A15 triniobium aluminide (Pm-3n), point defect Cd_Al, 6.25% Cd
functional: HSE12s
average DOS within approximately ±0.4 eV of the Fermi level: 0.949 states/eV per atom

BaCuBSe3(001) slab (C2/m), 14.1 Å film
functional: DFT (r2SCAN)
surface energy γ: 0.16 J m⁻²

Y6SbP2S3 (C2/m), Te substituting for P, 12.5% Te
functional: DFT-PBEsol
average DOS within approximately ±0.4 eV of the Fermi level: 0.332 states/eV per atom

dipotassium pentaselenide(110) slab (C2/m), 12.3 Å film
functional: TM
IP: 3.46 eV

RbSn2Br5 (I4/mcm)
functional: DFT-PBEsol
mean atomic volume: 31.2 Å³ per atom

MnFeSi (P-62m)
functional: rev-vdW-DF2
average DOS within approximately ±0.4 eV of the Fermi level: 0.844 states/eV per atom
spin polarization near the Fermi level: 8.73 %
maximum local spin moment: 2.751 μB

Zr3AuN (Pm-3m)
functional: MS-PBEl
mean atomic volume: 17.6 Å³ per atom

HgZnSTe (P-4m2)
functional: SevenNet-0 (machine-learned potential)
C44: 8.94 GPa
polycrystalline Poisson's ratio ν (Hill average): 0.393

Ga5AlP4As2 (Cm)
functional: PET-OMat-S (machine-learned potential)
ΔHf: -0.41 eV/atom

Cd4ZnS4Te (R3m), (11-20) surface, 4.1 Å film
functional: r2SCAN+D3(BJ)
surface energy γ: 0.39 J m⁻²

Ti3NbAl12 (Im-3m)
functional: vdW-DF
average DOS within approximately ±0.4 eV of the Fermi level: 0.572 states/eV per atom

NbW3Se6Te2 (Pm)
functional: hybrid DFT (HSE06)
average DOS within approximately ±0.4 eV of the Fermi level: 0.199 states/eV per atom

UIr2Si2 (I4/mmm)
functional: DFT-PBEsol
unit-cell parameter a: 3.990 Å
unit-cell edge length c: 9.998 Å

CaSc2In3(110) slab (P4/mmm), 10.1 Å film
functional: DFT-PBEsol
remark: doubtful
average DOS within approximately ±0.2 eV of the Fermi level: 0.710 states/eV per atom

bromine(I) chloride (Cmcm), neutral point defect Cl_Br, 32-atom cell
functional: r2SCAN+D3(BJ)
average outward displacement of the defect's nearest neighbors: -0.109 Å
maximum host-atom displacement: 0.109 Å

tantalum disulphide (R-3m), point defect Ge_S (site 1 of 2), 6.25% Ge
functional: TASK
average DOS within approximately ±0.4 eV of the Fermi level: 0.400 states/eV per atom

BaMg2Ge2(100) slab (I4/mmm), 6.9 Å film
functional: r2SCAN+SOC
remark: doubtful: it includes the strain energy of another functional's geometry
surface energy γ: 0.97 J m⁻²

Ga8As3Sb5 (Pm)
functional: DFT (r2SCAN)
unit-cell parameter a: 7.308 Å
b lattice parameter: 4.219 Å
unit-cell edge length c: 13.99 Å

Nb5Te4 (I4/m), point defect Na_Nb (12-fold site), 1 in 15
functional: DFT (r2SCAN)
ΔE_sub: 2.02 eV

copper monoxide (Fm-3m)
functional: vdW-DF-C09
polycrystalline Poisson's ratio ν (Hill average): 0.380
aggregate compressional wave velocity VP: 6.169 km s⁻¹
aggregate shear-wave velocity VS: 2.717 km s⁻¹
ΘD (elastic): 436.2 K
experimental value: CuO (C2/c): Poisson's ratio 0.31 (polycrystal, measured elastic data extrapolated to full density), Debye temperature 390 K (calorimetric, low-temperature heat capacity)

LaTaO4 (Cmc21), (110) surface, 11.4 Å film
functional: PET-OMAD-S (machine-learned potential)
surface energy γ: 0.60 J m⁻²

Sc2NiIn8 (P4/mmm), neutral point defect B_i, 33-atom cell, from the pure elements
functional: DFT-PBEsol
formation enthalpy: 2.00 eV

WMoS2Se2 (Pmc21)
functional: PET-OMat-S+D3(BJ) (machine-learned potential)
Hill shear modulus: 36.61 GPa
E_Hill: 90.11 GPa
polycrystalline Poisson's ratio ν (Hill average): 0.231

Au6AgSn5 (Pm), neutral point defect V_Sn (site 5 of 5), 24-atom cell, from the pure elements
functional: DFT (LDA)
remark: doubtful: it includes the strain energy of another functional's geometry
formation enthalpy: 1.94 eV